First-principles data

HSE06 gives Pd3CuAgSb (space group Pmmm) (1 + 1 superlattice) a calculated band gap of 0.00 eV.
HSE06 gives ordered GaAs0.5P0.5 (space group #29) (2 + 2 superlattice) a hole mass (harmonic mean over directions) of 0.225 m_e.
AM05 predicts that ordered Zr0.5Ti0.5TaV2Ge2 (space group #25) (1 + 1 superlattice) has a density of states within about 0.4 eV of the Fermi level of 0.531 states/eV per atom.
WC gives Al2PSb (space group R-3m) (remark: doubtful: it includes the strain energy of another functional's geometry) a formation energy of -0.18 eV/atom.
WC gives ordered Sr0.5Ca0.5NiSnGe2 (space group #39) (2 + 2 superlattice) a density of states within about 0.4 eV of the Fermi level of 0.350 states/eV per atom.
LDA predicts that Mg2PdAl (space group #194) has a density of states within about 0.4 eV of the Fermi level of 0.318 states/eV per atom.
MACE-MPA-0 (machine-learned potential) gives PdPt2NiSiGe (space group P3m1) (1 + 1 superlattice) a volume of 14.8 Å³/atom.
PBEsol predicts that Zr2Si (space group #140) has a density of states within about 0.4 eV of the Fermi level of 0.599 states/eV per atom.
PBEsol predicts that BaScN3 (space group #221) has a volume of 15.1 Å³/atom.
r2SCAN gives inverse perovskite Sr3SnO a lattice constant a of 5.147 Å, a density of 4.842 g/cm³, a mean distance to the nearest neighbour of 2.787 Å and a mean distance from Sn to its 12 nearest neighbours of 3.639 Å. Experimentally, it has a = 5.137 Å (300 K, synchrotron powder XRD) and a density of 4.78 g/cm³ (perovskite type).
BEEF-vdW predicts that Co2HfSiGe (space group #107) (3 + 3 superlattice) has a formation energy of -0.54 eV/atom.
HISS predicts that Sc6Ru4FeCo (space group #47) (1 + 1 superlattice) has a density of states within about 0.4 eV of the Fermi level of 0.434 states/eV per atom, a spin polarisation near the Fermi level of -25.12 % and a largest spin moment on one atom of 3.092 μB.
LDA gives Zr6Ge2N (space group #162) a calculated band gap of 0.00 eV.
PBEsol predicts that ordered Na2Si0.5Ge0.5O3 (space group #8) (1 + 1 superlattice) has a volume of 13.3 Å³/atom.
HSE06 gives Al2SeS (space group Cmmm) (1 + 1 superlattice) a density of 3.681 g/cm³, a mean distance to the nearest neighbour of 2.393 Å, a lattice constant a of 5.297 Å, a lattice constant b of 10.61 Å, a lattice constant c of 5.297 Å and a mean distance from S to its 5 nearest neighbours of 2.607 Å.
optPBE-vdW gives NbCd3 (space group Pm-3m) a density of states within about 0.4 eV of the Fermi level of 0.537 states/eV per atom.